DFT results

- CsHgBr3 (P63/mmc): DFT-PBEsol cell volume per atom 34.5 Å3/atom [experiment: CsHgBr3 (P32): volume = 37.04 Å³/atom (296 K, diffraction)]
- ordered Ge0.875Sn0.125 (P3m1), +3% isotropic strain within the (0001) plane: DFT-HSE06 (remark: doubtful: the step to a band edge, which was taken from another method's bands, may not hold here) computed E_gap 0.00 eV [experiment: Ge0.875Sn0.125 (alloy, Fd-3m): band gap = 0.49 eV (film, 4 K, photoluminescence peak)]
- MnFeSn4 (I422): SevenNet-0 (machine-learned potential) enthalpy of formation -0.02 eV/atom
- ordered Cd0.4Zn0.6Se0.8Te0.2 (Imm2), -1.5% isotropic strain within the (001) plane: DFT-PBE cell volume per atom 26.8 Å3/atom
- K8SeO3 (Pm-3m): DFT-PBE mass density 2.279 g cm⁻³, mean nearest-neighbour distance 2.930 angstrom, length of lattice vector a 6.843 angstrom, mean distance d_avg of the 8 nearest atoms from the O site 2.912 angstrom
- InAlPBi (Pm): PET-OMAD-S+D3(BJ) (machine-learned potential) cell volume per atom 27.2 Å3/atom
- AgCo (P-6m2): DFT-r2SCAN lowest Γ-point phonon frequency excluding acoustic modes (imaginary reported as negative) 84.07 1/cm
- IrCu (Cmmm): MACE-MPA-0 (machine-learned potential) cell volume per atom 13.7 Å3/atom